compound  symmetry  system  theory  result  experimental value
LaMnNP  P4/nmm, #129  neutral missing La atom (VLa), supercell size: 32 atoms  HSE06 hybrid DFT  DOS near EF (about ±0.4 eV) 0.144 states/eV per atom; spin polarization around the Fermi energy -17.94 %; net spin magnetic moment per cell 14.63 Bohr magnetons; max. atomic spin moment ms 2.268 Bohr magnetons  -
CaIrLa  Pnma, #62  -  vdW-DF-C09  DOS near EF (about ±0.4 eV) 0.602 states/eV per atom  -
C4Hf2NbTa  I4/mmm, #139  -  r²SCAN+SOC  DOS near EF (about ±0.4 eV) 0.262 states/eV per atom  -
Co3Ru3TiW  P-4m2, #115  Mg dopant on a Ti site (MgTi), 1-in-4 replacement  r2SCAN meta-GGA  DOS near EF (about ±0.4 eV) 1.084 states/eV per atom  -
Al12Mo  Im-3, #204  Co dopant on an Al site (CoAl), x_Co = 4.17%  DFT (PBEsol)  DOS near EF (about ±0.4 eV) 0.488 states/eV per atom  -
Ge11Sn  Pm, #6  neutral O interstitial defect (O_i), supercell size: 24 atoms  optB88-vdW  DOS near EF (about ±0.4 eV) 0.063 states/eV per atom  -
PtS6Ta2  C2/m, #12  -  HSE06+D3(BJ)  DOS near EF (about ±0.4 eV) 0.060 states/eV per atom  -
AuCu2  P63/mmc, #194  Ag dopant on an Au site (AgAu), x_Ag = 25%  r²SCAN+SOC  DOS near EF (about ±0.4 eV) 0.304 states/eV per atom  -
CoGe2ScZr  C2/m, #12  Ti dopant on a Sc site (TiSc), x_Ti = 25%  HSE06 hybrid DFT  DOS near EF (about ±0.4 eV) 0.383 states/eV per atom  -
Ti5Ru6Al  Immm  neutral Ti vacancy (site 1 of 3), 24-atom cell  HSE06 hybrid DFT  DOS near EF (about ±0.4 eV) 0.423 states/eV per atom  -
BaHfP2  R-3m, #166  -  r²SCAN-L  DOS near EF (about ±0.4 eV) 0.162 states/eV per atom  -
ScSe2Y  P4/mmm, #123  Te dopant on a Se site (TeSe) (next to 2 Sc and 4 Y), 1-in-16 replacement  DFT-LDA  DOS near EF (about ±0.4 eV) 0.628 states/eV per atom  -
Ta3W2  I4/mmm, #139  -  rev-vdW-DF2  DOS near EF (about ±0.4 eV) 0.916 states/eV per atom  -
Fe3Ge  Fm-3m, #225  -  DFT (PBEsol)  DOS near EF (about ±0.4 eV) 0.891 states/eV per atom; spin polarization around the Fermi energy 1.65 %; max. atomic spin moment ms 2.566 Bohr magnetons  Fe3Ge (Pm-3m): ordered moment = 2.2 μB (for Fe, magnetization and Mossbauer spectroscopy)
BaGe2IrPt  I-4m2, #119  neutral missing Ba atom (VBa), supercell size: 25 atoms  HSE06 hybrid DFT  DOS near EF (about ±0.4 eV) 0.245 states/eV per atom  -
C2CuNZr4  R-3m, #166  neutral antisite C on the N sublattice (CN), supercell size: 32 atoms  optPBE-vdW  DOS near EF (about ±0.4 eV) 0.488 states/eV per atom  -